MoSeTe in Pm, (001) in-plane biaxial strain of +0.8% by rev-vdW-DF2 → unit-cell edge length a 5.957 Å, unit-cell edge length b 3.445 Å, c 13.61 Å, ρ 7.194 g/cm³, mean distance to the closest neighbouring atom 2.610 Å, distance from selenium to the closest atom in its first coordination shell 2.544 Å
FeCr3S8 in R-3 by PBEsol → formation energy per atom -0.58 eV/atom
Co3Pd in P4/mmm by PBEsol → ρ 10.19 g/cm³, mean distance to the closest neighbouring atom 2.462 Å, unit-cell edge length a 2.563 Å, c 7.024 Å, mean bond length between the Pd site and its 12 nearest neighbours 2.603 Å
palladium germanide (PdGe) in Pmma by PBEsol → V/N 17.8 Å³ per atom [experimental value: PdGe (Pnma): volume = 15.75 Å³/atom (diffraction)]
CsAlSiO4 in Pnc2 by RPBE (remark: doubtful: it includes the strain energy of another functional's geometry) → E − E(Pna21 ordering) 90.29 meV per atom
tin platinum selenide (SnPtSe4), two-dimensional (2D) nanosheet, both in-plane lattice constants changed by +2% by r2SCAN → conduction band minimum below the vacuum level 4.78 eV
potassium lithium iron fluoride (K3LiFe2F9) in P4/mmm by r2SCAN → magnetic moment per atom 0.00 μ_B/atom
C36 NbCo2 in P6_3/mmc, under 10 GPa pressure by r2SCAN → calculated band gap 0.00 eV [experimental value: NbCo2 (MgCu2 type, Fd-3m) at ambient pressure: band gap = 0 eV (a metal, no gap)]
CaCl2-type CaBr2 in Pnnm, -1% [010] uniaxial strain by PBE → V/N 33.6 Å³ per atom [experimental value: unstrained CaBr2 (Pnnm): volume = 32.74 Å³/atom (diffraction)]
C40 NbSi2 by PBEsol → ρ 5.741 g/cm³, mean distance to the closest neighbouring atom 2.570 Å, unit-cell edge length a 4.770 Å, c 6.565 Å, mean bond length between the Nb site and its 10 nearest neighbours 2.693 Å [experimental value: density = 5.65 g/cm³ (CrSi2 type, from lattice parameters), a = 4.803, c = 6.604 Å (CrSi2 type)]
In2NSb in P-4m2 by LDA (remark: doubtful) → mean density of states in a window of roughly ±0.2 eV centred on EF 0.417 states/eV per atom
ZrSSe in P3m1 by PBE+D3(BJ) (remark: without LO-TO splitting) → ω_max(Γ) 309 cm-1
iridium lithium nitride (IrLi3N) in Pm-3m by SevenNet-0 (machine-learned potential) → bulk modulus K 37 GPa
TiCo2Hg intermetallic in Fm-3m, lattice parameters set to TiCo2Sn values by PET-OMat-S (machine-learned potential) → lowest optical phonon frequency at Γ (imaginary shown as negative) 169.3 cm-1
BaSrSb4O12 in P2/m, +2.25% [100] uniaxial strain by vdW-DF2 → electron effective mass 0.39 m₀
scandium gallium aluminum nitride (ScGa3Al2N6) in P3m1 by LDA (remark: doubtful) → electron effective mass 0.99 m₀
PtNiCu intermetallic in P3m1 by vdW-DF2 → mean density of states in a window of roughly ±0.2 eV centred on EF 1.312 states/eV per atom, mean magnitude of the group velocity on the Fermi surface 2.833 10⁵ m/s, electron spin polarization in an energy window around EF -65.40 %, largest local spin magnetic moment μ_spin 0.565 Bohr magnetons
VHfSiN in R3m by PBEsol → formation energy per atom -0.94 eV/atom
LiPb2ReO6 in Fm-3m by PBEsol → electron effective mass 0.69 m₀
Li2MnO2F in Cc by HSEsol → largest local spin magnetic moment μ_spin 3.757 Bohr magnetons
ruthenium palladium nickel germanide (RuPd2NiGe2) in P-4m2, (001) in-plane biaxial strain of -0.5% by PBEsol → mean density of states in a window of roughly ±0.2 eV centred on EF 0.755 states/eV per atom, E_strain 0.464 meV per atom, average in-plane stress (tensile positive) -1.037 GPa
HfTaW4 intermetallic in F-43m, lattice parameters set to HfZrW4 values by PBE → mean distance to the closest neighbouring atom 2.855 Å, mean bond length between the Ta site and its 16 nearest neighbours 3.201 Å
Si4Ge3Sn in Pm, (001) in-plane biaxial strain of +1% by PBEsol → unit-cell edge length a 6.633 Å, unit-cell edge length b 4.020 Å, c 6.856 Å, ρ 4.078 g/cm³, mean distance to the closest neighbouring atom 2.405 Å, distance from tin to the closest atom in its first coordination shell 2.538 Å
double perovskite La2CoIrO6 by PBE+U → magnetic moment per atom 0.40 μ_B/atom